Simulation summary

Compound & Space group & Functional & Remark & Result & experimental value \\
\hline
NaMgVO4 (sodium magnesium vanadium oxide) & Pnma & a learned potential, harmonic, on a structure that the potential relaxed and DFT didn't & - & minimum optical mode frequency at Γ from a machine-learning force field (MLFF, imaginary modes negative) 71 cm⁻¹; highest Γ-point phonon frequency without LO-TO splitting (machine-learning potential) 953 cm⁻¹; phonon ω_min over cell-doubling q (ML potential, < 0 if imaginary) -25 cm⁻¹; wavenumber of the largest imaginary mode from a machine-learned force field (written as negative, 0 if absent) -25 cm⁻¹; highest phonon frequency from a machine-learned interatomic potential 996 cm⁻¹ & - \\
MgAlO(BO3) & Ccc2 & r²SCAN & - & bulk elastic modulus 99 GPa & - \\
Na2GeO6H6 & P-3 & r²SCAN, of the electrons alone, at long wavelengths & - & RI 1.559; optical birefringence 0.066 & - \\
SrHBr & P4/nmm & a photodiode's simulation (drift-diffusion, with HSE06's gap and AMSET on r²SCAN's bands) & for evenly absorbed light, since the calculation absorbs none & photodiode f_3dB 1.06 GHz; saturation photocurrent density 228.9 A/cm² & - \\
CaWO4 (calcium tungsten oxide) & I4_1/a & AMSET without the carriers' screening of phonons (r²SCAN's bands fitted to HSE06's, with spin-orbit coupling) & - & relative contribution of polar optical phonons to electron scattering in the pure crystal at 900 K 98 %; ratio of the maximum n-type power factor along the best axis to the worst-axis power factor at the same carrier concentration (AMSET, 900 K) 1.7; AMSET power factor at 900 K and optimal electron doping along the most favourable axis 1.4 μW/(cm K²); electrical conductivity σ calculated with AMSET for 10¹⁹ cm⁻³ electron doping at 900 K 0.00 S/cm; μ_e (n = 10¹⁹ cm⁻³, 900 K, AMSET) 0.0 cm²/Vs & - \\
Nd-Mg compound Nd2Mg7 & R-3m & r²SCAN+rVV10 & - & mean atomic volume 26.0 Å3/atom & - \\
Ga2Cu2Te3Se(001) slab & C2 & r²SCAN+rVV10 & - & surface energy 0.58 J/m^2 & - \\
Bi2CoFeO6 (bismuth cobalt iron oxide) & P4mm & HSE06 & - & calculated minimum direct energy gap 3.12 eV & - \\
AlGeTe & R-3m & r²SCAN & - & bulk elastic modulus 23 GPa & - \\
orthorhombic PdSe2 & Pbca & HSE06+D3 & - & mean atomic volume 20.9 Å3/atom & volume = 21.20 Å³/atom (diffraction) \\
HoRu3C (holmium ruthenium carbide) & Pm-3m & r²SCAN, for the best-conducting or the mean polarisation & above a zero of ε1 at 1.29 eV that is too damped to count & lowest plasmon energy for the most conductive or the average polarisation 8.22 eV & - \\
Tl2MnSnTe4 (thallium manganese tin telluride) & I-42m & r²SCAN & - & calculated electronic band gap 0.88 eV & - \\
Zn3BeSe4 (zinc beryllium selenide) & P-43m & r²SCAN & - & calculated minimum direct energy gap 2.47 eV & - \\
Zr2AlSi (zirconium aluminum silicide) & Amm2 & r²SCAN & - & bulk elastic modulus 129 GPa & - \\
HgZn4S5 (mercury zinc sulfide) & R3m & phonons at Γ and the response to a field (r²SCAN+rVV10) & - & zero-frequency dielectric constant ε(0) given to AMSET 10.5; effective POP energy 26 meV & - \\
Sn2Cd2Sb3As & C2 & r²SCAN+rVV10 & - & bulk elastic modulus 48 GPa & - \\